We ran DFT (PBE) on a (0 0 1)-oriented surface of CaGe [Cmcm, No. 63] (15.7 Å thick film) (remark: doubtful: it includes the strain energy of another functional's geometry) and found that its surface energy is 0.56 J/m².
We ran DFT (PBE) on a (1 1 0)-oriented surface of rock-salt strontium sulfide (6.4 Å thick film) and found that its ionization energy is 3.76 eV.
We ran DFT (PBE) on a (112̄0)-oriented surface of Al₃Cu₄ [R3̄m, No. 166] (5.4 Å thick film) (remark: doubtful: it includes the strain energy of another functional's geometry) and found that its surface energy is 1.39 J/m².
We ran DFT (PBE) on a magnesium atom occupying a titanium lattice site (site 2 of 2) in Ti₃HfSi₈ [C222, No. 21] (site fraction 1/6) and found that its density of states within about 0.4 eV of the Fermi level is 0.345 states/eV per atom.
When a nanosheet of Hf₄S₃Te₃Se₂ is calculated with DFT (PBE), the work function is 4.94 eV.
When a (001) surface slab of chromium dioxide (≈7 Å thick, O → S substitution at the outermost O sites) is calculated with DFT (PBEsol), the magnetic moment is 0.67 μB per atom.
We ran rSCAN on Cd₄TeSe₃ [P4̄3m, No. 215] (remark: doubtful: it includes the strain energy of another functional's geometry) and found that its formation energy is -0.68 eV per atom.
When a nanosheet of β-gallium(II) sulfide [P6₃/mmc, No. 194] (3-layer) is calculated with HSE06@PBE, the theoretical band gap is 2.57 eV. As measured, GaS (beta-GaS, hexagonal layered, P63/mmc) has a band gap of 2.44 eV (few layers, 10.3 nm, spectroscopic imaging ellipsometry).
When a calcium atom occupying a strontium lattice site in tetragonal strontium hafnate [I4/mcm, No. 140] (site fraction 1/6) is calculated with DFT (PBEsol), the substitution energy is 0.29 eV.
We ran RPBE on HfSiO4 [Pmma] and found that its theoretical band gap is 4.32 eV. When HfSiO4 (amorphous) is measured, the band gap is 6.0 eV.
We ran DFT (PBEsol) on a neutral tin vacancy (6-fold site) in Sn₃Pt₂ [P6₃/mmc, No. 194] (supercell of 30 atoms, under platinum-rich conditions) and found that its formation energy is 1.21 eV.
We ran DFT (r2SCAN) on Cd substituting for In (site 2 of 2) in YScInN3 [C2/m] (16.7% Cd) and found that its lattice constant a is 10.44 Å, its lattice constant b is 4.721 Å, its lattice constant c is 6.702 Å, its mean distance from the doped site to its 6 nearest neighbours is 2.486 Å and its change in volume per atom is 0.382 %.
We ran hybrid DFT (HSE06) on the (100) surface of GaAl4As5 [I-4] (13.5 Å film) and found that its theoretical smallest direct gap is 1.133 eV.
When a (101̄0)-oriented surface of dhcp palladium (4.7 Å thick film) is calculated with rSCAN, the work function is 5.30 eV. In experiments on Pd (Fm-3m), the work function is 5 eV (polycrystal, outgassed and annealed at high temperature in high vacuum).
When a (110) film of Au5Ag (about 8 Å thick ({210} on the underlying cubic axes), with Ni for the outermost Au) is calculated with DFT (LDA), the largest spin moment on one atom is 0.493 μB.
When a sheet of HfZrSe4 [C2/m] (2 layers) is calculated with PBE0@PBE (remark: doubtful: the step to a band edge, which was taken from another method's bands, may not hold here), the ionization energy is 6.23 eV.
When SiGeCO₂ [C222₁, No. 20] is calculated with rSCAN (remark: doubtful: it includes the strain energy of another functional's geometry), the energy of mixing from Ge2CO2 and Si2CO2 in the I-4m2 structure is -10.55 meV/atom.
When a nanosheet of 3R-niobium disulfide (2-layer) is calculated with MS2, the work function is 6.22 eV.
When Hf substituting for As (next to 3 Se and 3 Te) in As3SbSe3Te3 [P1] (1 in 9) is calculated with DFT (PBEsol) (remark: doubtful), the substitution energy is -2.42 eV.
We ran DFT (LDA) on germanium-I and found that its volume is 21.8 Å³ per atom. In the lab, it shows a volume of 22.64 Å³/atom (298 K, diffraction).
When a (1 1 0)-oriented surface of W₆C₅ [C2/m, No. 12] (8.7 Å thick film) is calculated with DFT (PBE), the work function is 4.41 eV.
We ran rVV10 on a (001) surface slab of tantalum disilicide (≈8 Å thick, Si → Al substitution at the outermost Si sites) and found that its density of states within about 0.2 eV of the Fermi level is 0.317 states/eV per atom.
We ran DFT (PBE) on a vanadium atom occupying a tantalum lattice site (site 1 of 2) in NbTaC₂ [P6̄m2, No. 187] (site fraction 1/9) and found that its substitution energy is 0.42 eV.
We ran SevenNet-l3i5 (machine-learned potential) on a bismuth atom occupying a lead lattice site in rock-salt lead telluride (site fraction 1/16) and found that its substitution energy is 0.49 eV.